[PBE] La6PbSn (space group P4/mmm): electronic density of states near the Fermi level (within about 0.4 eV) = 1.242 states/eV per atom, isotropic shear modulus μ (Hill approximation) = 21.95 GPa, Young's modulus E in the Hill approximation = 55.96 GPa, second-order elastic constant C11 = 62.23 GPa, second-order elastic constant C12 = 31.10 GPa, second-order elastic constant C13 = 31.08 GPa
[PBEsol] (110)-oriented indium phosphide surface, film thickness 8.4 Å: surface formation energy = 0.69 J/m2 [measured: surface energy = 0.86 J/m² ((110) face, fracture surface energy)]
[r²SCAN] IrCu (space group P4/mmm, No. 123), Va_Cu (q = 0) center, 32-site supercell: electronic density of states near the Fermi level (within about 0.4 eV) = 1.348 states/eV per atom
[r2SCAN+D3(BJ)-ATM] ThOs2B2 (space group Fddd), Ba substituting for Th, 1 in 6: electronic density of states near the Fermi level (within about 0.4 eV) = 0.298 states/eV per atom
[r2SCAN+D4] ordered In0.5Ga0.25Al0.25As0.5P0.5 (space group Pmm2, No. 25): isotropic shear modulus μ (Hill approximation) = 39.01 GPa, Young's modulus E in the Hill approximation = 99.38 GPa, ν_VRH = 0.274, empirically predicted hardness HV = 5.891 GPa, longitudinal sound velocity vl (polycrystalline) = 5.176 km s⁻¹, transverse elastic wave velocity in the polycrystal = 2.889 km s⁻¹
[PBE] ordered Hf0.6Zr0.4C (space group R-3m, No. 166), P_C center (next to 6 Zr), with 20% phosphorus: lattice constant a = 3.361 Å, lattice parameter c = 42.17 Å, average nearest-neighbor distance at the 6-coordinate dopant site = 2.645 Å, change in cell volume per atom = 7.834 %
[HSE06@PBE] PbCdTe2 (space group R3m, No. 160), nanosheet, number of layers: 2 (remark: doubtful): electron affinity χ = 4.50 eV
[LDA] InGa3N4 (space group Cm): electron effective mass = 0.12 mₑ
[r²SCAN] Li4Au2GaAs (space group R3m, No. 160), Va_Ga (q = 0) center, 32-site supercell: electronic density of states near the Fermi level (within about 0.4 eV) = 0.207 states/eV per atom
[LDA] beta-diniobium nitride, O_i (q = 0) center, 27-atom supercell, N-rich conditions (remark: doubtful: it includes the strain energy of another functional's geometry): ΔEf = -2.44 eV
[SevenNet-0+D3(BJ) (machine-learned potential)] NaLaOSe (space group R3m, No. 160): lowest Γ-point phonon frequency excluding acoustic modes (imaginary reported as negative) = 107.9 cm⁻¹
[LDA] RuIrO4 (space group Cmmm), P substituting for O (next to 2 Ir and 1 Ru), under -1.5% of biaxial strain in the (100) plane ({110} on the underlying tetragonal axes), 1 in 16 (remark: doubtful: it includes the strain energy of another functional's geometry): energy of substitution = 3.60 eV
[PBEsol] ordered Cd0.5Zn0.5O (space group R-3m, No. 166): calculated band gap = 0.00 eV
[rev-vdW-DF2] ordered Sn0.75Ge0.25S0.125Se0.625Te0.25 (space group Pm, No. 6): ΔEf = -0.36 eV per atom
[PBEsol] K2RbAu3Sb2 (space group R3m): longitudinal sound velocity vl (polycrystalline) = 2.208 km s⁻¹, transverse elastic wave velocity in the polycrystal = 1.136 km s⁻¹, elastic Debye temperature θD = 121.1 K
[r²SCAN] In6N5As (space group R3), Ti substituting for In (site 1 of 4), 8.33% Ti: lattice constant a = 6.357 Å, lattice parameter c = 17.59 Å, average nearest-neighbor distance at the 4-coordinate dopant site = 1.975 Å, change in cell volume per atom = -1.314 %
[PET-OMAD-S (machine-learned potential)] rock-salt InN (space group Fm-3m), (110) surface, 10.0 Å film: surface formation energy = 1.65 J/m2
[r²SCAN] tin disulfide, Va_Sn (q = 0) center in a sheet, 36-site supercell: electron affinity χ = 5.18 eV
[PBEsol] In2GaAl3P3As3 (space group Cm, No. 8): average nearest-neighbor distance around Ga (CN = 4) = 2.393 Å, average nearest-neighbor distance around In (CN = 4) = 2.556 Å
[PBE] RuNiSi2 (space group Pmn21, No. 31): lowest Γ-point phonon frequency excluding acoustic modes (imaginary reported as negative) = 119.2 cm⁻¹
[SevenNet-0 (machine-learned potential)] SiO2 (space group Cc): mean atomic volume = 15.8 A^3/atom [measured: volume = 14.74 Å³/atom (diffraction)]
[r2SCAN+D3(BJ)] ThB2C (space group R-3m, No. 166), O_B center, site fraction 1/12: energy of substitution = -0.12 eV
[PBE] TiHfCN (space group R3m, No. 160), Va_Hf (q = 0) center, 64-site supercell (remark: doubtful): electronic density of states near the Fermi level (within about 0.4 eV) = 0.211 states/eV per atom
[PBEsol] AuCu3Sn4 (space group Cmce, No. 64), In_Sn center (next to 1 Au and 5 Cu), with 12.5% indium: lattice constant a = 8.306 Å, cell parameter along the b axis = 14.51 Å, lattice parameter c = 5.133 Å, average nearest-neighbor distance at the 6-coordinate dopant site = 2.742 Å, change in cell volume per atom = -0.661 %